First-principles data

[PET-MAD-S 1.6 (machine-learned potential)] monoclinic CdN4 (space group C2/m, #12): highest zone-centre vibration of the computed cell = 1339 cm⁻¹
[rev-vdW-DF2] hexagonal In2NP (space group P-6m2, #187): mean Fermi velocity = 2.234 10⁵ m/s
[AM05] RuWCN (space group P63mc): density of states within about 0.2 eV of the Fermi level = 0.643 states/eV per atom
[PBEsol] rhombohedral Ti4S7Te (space group R3m, #160): volume = 19.4 Å³ per atom
[HSE06] trigonal Ag2LiCl2Br (space group P3m1, #156): calculated smallest direct gap = 3.279 eV
[r2SCAN] cubic TiWCo4 (space group F-43m, #216): density of states within about 0.2 eV of the Fermi level = 0.722 states/eV per atom, spin polarisation near the Fermi level = -12.44 %, largest spin moment on one atom = 1.486 μB
[PBEsol] tetragonal HfO2, biaxially strained by -2% in the (001) plane: strain normal to the (001) plane = 0.957 %
[EAM (force field)] orthorhombic W3Ag (space group Cmmm, #65), at 3 GPa: volume = 16.4 Å³ per atom
[rev-vdW-DF2] hexagonal TaHfS2Se2 (space group P-6m2, #187): density of states within about 0.2 eV of the Fermi level = 0.550 states/eV per atom
[PBE] diamond-cubic Ge (space group Fd-3m) (remark: without LO-TO splitting): top optical phonon = 275 cm⁻¹ [measured: highest zone-centre phonon = 300 cm⁻¹ (at room temperature, by Raman spectroscopy, on intrinsic Ge)]
[GFN1-xTB (tight binding)] open-framework Si (Si24) (space group Cmcm, #63), at 8 GPa (remark: doubtful): mean electron mass = 0.49 electron masses [measured: Si (phase not stated) at ambient pressure: electron mass = 0.19 m_e (smallest effective mass)]
[PBE] rhombohedral Na3CuI4 (space group R-3m, #166): density = 4.224 g/cm³, mean distance to the nearest neighbour = 3.123 Å, lattice constant a = 4.429 Å, lattice constant c = 44.45 Å, mean distance from the Na site to its 6 nearest neighbours = 3.224 Å
[revPBE] TiAlO3 (space group R3c): calculated band gap = 0.00 eV
[PBE+D3(BJ)] tetragonal BaAl4 (space group I4/mmm, #139): density of states within about 0.2 eV of the Fermi level = 0.265 states/eV per atom
[MACE-MPA-0 (machine-learned potential)] tetragonal BaPbSn2O6 (space group P4/mmm, #123): shear modulus (Hill average) = 79.00 GPa, Young's modulus (Hill average) = 198.8 GPa, Poisson's ratio (Hill average) = 0.258, longitudinal speed of sound in a polycrystal = 5.554 km/s, transverse speed of sound in a polycrystal = 3.171 km/s, elastic Debye temperature = 431.9 K
[HSE06@PBE] Sr2HfSnO6 (space group P4/mmm), started as P4mm: calculated smallest direct gap = 4.828 eV